{"formula": "LiSr2AuO4", "sg": "P4/mmm", "case": "+1% biaxial strain in the (001) plane", "xc": "hybrid DFT (HSE06)", "volume [Å³ per atom]": 14.2}
{"formula": "gallium(II) sulfide (GaS)", "sg": "Cmcm", "xc": "DFT (LDA)", "volume [Å³ per atom]": 20.5, "experimental value": "GaS (P63/mmc): volume 21.57 Å³/atom (diffraction)"}
{"formula": "K2In2S3Te", "sg": "C2", "case": "+1% biaxial strain in the (010) plane", "xc": "DFT (r2SCAN)", "volume [Å³ per atom]": 32.4}
{"formula": "TiNbO4", "sg": "I-4m2", "xc": "DFT (r2SCAN)", "volume [Å³ per atom]": 12.4}
{"formula": "Si5H10N2Te2", "sg": "C2/c", "case": "at 6 GPa", "xc": "rVV10", "volume [Å³ per atom]": 12.1}
{"formula": "CuLaOTe", "sg": "P4/nmm", "xc": "DFT (r2SCAN)", "volume [Å³ per atom]": 20.4}
{"formula": "L12 FePd3", "case": "no spin", "xc": "vdW-DF-cx", "volume [Å³ per atom]": 13.6}
{"formula": "Sr4Bi2Se", "sg": "I4/mmm", "xc": "hybrid DFT (HSE06)", "volume [Å³ per atom]": 40.0}
{"formula": "Nb2TiTaC4", "sg": "P3m1", "xc": "DFT (r2SCAN)", "volume [Å³ per atom]": 12.8}
{"formula": "PbGeAs2", "sg": "I-42d", "case": "at 3 GPa", "xc": "DFT-PBEsol", "volume [Å³ per atom]": 23.7}
{"formula": "K5AgO2Se", "sg": "P4/mmm", "case": "-1% uniaxial strain along [001]", "xc": "hybrid DFT (HSE06)", "volume [Å³ per atom]": 28.6}
{"formula": "SrAuAg", "sg": "C2/m", "xc": "DFT-PBEsol", "volume [Å³ per atom]": 24.1}
{"formula": "YCrFeCoC", "sg": "Pmmm", "xc": "PET-OMat-S (machine-learned potential)", "volume [Å³ per atom]": 12.6}
{"formula": "KTlZn2P2", "sg": "P-3m1", "xc": "DFT-PBEsol", "volume [Å³ per atom]": 23.2}
{"formula": "Sc4RuNi2Zn", "sg": "R-3m", "xc": "DFT-PBEsol", "volume [Å³ per atom]": 16.1}
{"formula": "ScZn3AlO6", "sg": "R3m", "case": "-1.5% biaxial strain in the (11-20) plane", "xc": "hybrid DFT (HSE06)", "volume [Å³ per atom]": 11.1}
{"formula": "LaCdPSe", "sg": "R-3m", "xc": "DFT (r2SCAN)", "remark": "doubtful: two programs disagree under PBEsol", "volume [Å³ per atom]": 28.1}
{"formula": "Y5O7", "sg": "C2/m", "xc": "DFT-PBEsol", "volume [Å³ per atom]": 13.4}
{"formula": "Fe3Pt", "sg": "P2/m", "xc": "DFT-PBEsol", "volume [Å³ per atom]": 12.6, "experimental value": "Fe3Pt (Pm-3m): volume 12.97 Å³/atom (diffraction)"}
{"formula": "Ti5Ni3", "sg": "P4/mmm", "xc": "MEAM (force field)", "volume [Å³ per atom]": 14.2}
{"formula": "Hg3ZnS2Te2", "sg": "P3m1", "case": "+1.2% biaxial strain in the (0001) plane", "xc": "OFR2", "volume [Å³ per atom]": 28.8}
{"formula": "PtSSe", "sg": "P3m1", "case": "+0.5% uniaxial strain along [11-20]", "xc": "rev-vdW-DF2", "volume [Å³ per atom]": 19.3}
{"formula": "Hf3TiSe5Te3", "sg": "P3m1", "xc": "r²SCAN+D3(BJ)", "volume [Å³ per atom]": 26.2}
{"formula": "Hf2V2SiGe", "sg": "Fmm2", "xc": "DFT-PBEsol", "volume [Å³ per atom]": 15.8}